DFT results

NaSbO3 (Pm-3m) / DFT (r2SCAN) / volume per atom: 11.9 A^3/atom; vs experiment: NaSbO3 (R-3): volume = 12.92 Å³/atom (diffraction)
In6Te7 (P2_1/m), under an applied pressure of 6 GPa / MACE-MPA-0 (machine-learned potential) / volume per atom: 27.6 A^3/atom